| Crystal | Symmetry | Case | Functional | Remark | net magnetization [μB per atom] | observed |
|---|---|---|---|---|---|---|
| B27 iron monoboride | - | - | RPBE | - | 0.6 | saturation moment per atom = 0.55 μB (beta-FeB type, 4 K, magnetometry) |
| CrMnTe2 | P4/mmm, #123 | (110) surface, t_film = 5.7 Å | DFT (PBE) | - | 2.2 | - |
| Fe2PtNi3 | P4/mmm, #123 | - | DFT (PBEsol) | - | 1.2 | - |
| VCrO2Cl2 | Pmm2 | - | rev-vdW-DF2 | - | 0.8 | - |
| Pd2Ni3 | Immm, #71 | (001) surface, t_film = 20.3 Å | DFT (PBEsol) | - | 0.6 | - |
| nickel (Ni) | - | (0001)-oriented film, thickness ~8 Å, Fe replacing the outermost Ni atoms | DFT (PBE) | - | 1.5 | - |
| L21 Ni2MnSn | - | (110) surface, t_film = 6.4 Å | DFT (PBE) | - | 1.1 | - |
| VPt3Se8 | P-3m1, #164 | 2D sheet, 2 layers thick | PBE+D3(BJ) | - | 0.1 | - |
| L21 VCo2Sn | - | (110) surface, t_film = 8.4 Å | DFT (PBEsol) | - | 0.2 | - |
| Fe2Co3PdNi2 | Pmmm, #47 | - | r2SCAN meta-GGA | - | 1.6 | - |
| WFeCo2P2 | Pmn21, #31 | (100) surface, t_film = 7.2 Å | DFT (PBEsol) | - | 0.3 | - |
| CrTaN2 | Cm | (010) surface, 6.2 Å film | DFT (PBEsol) | not the ground state | 0.2 | - |
| SrNiO2 | Cmcm, #63 | (001) surface, t_film = 7.4 Å | r2SCAN+rVV10 | - | 0.2 | - |
| Fe3Ni2 | C2/m, #12 | (001) surface, t_film = 16.5 Å | r2SCAN+rVV10 | - | 2.0 | - |
| BaMn2P2 | - | (101)-oriented film, ~7 Å thick | RPBE | - | 0.9 | - |
| Zr3VO8 | Immm, #71 | - | DFT (PBE) | - | 0.1 | - |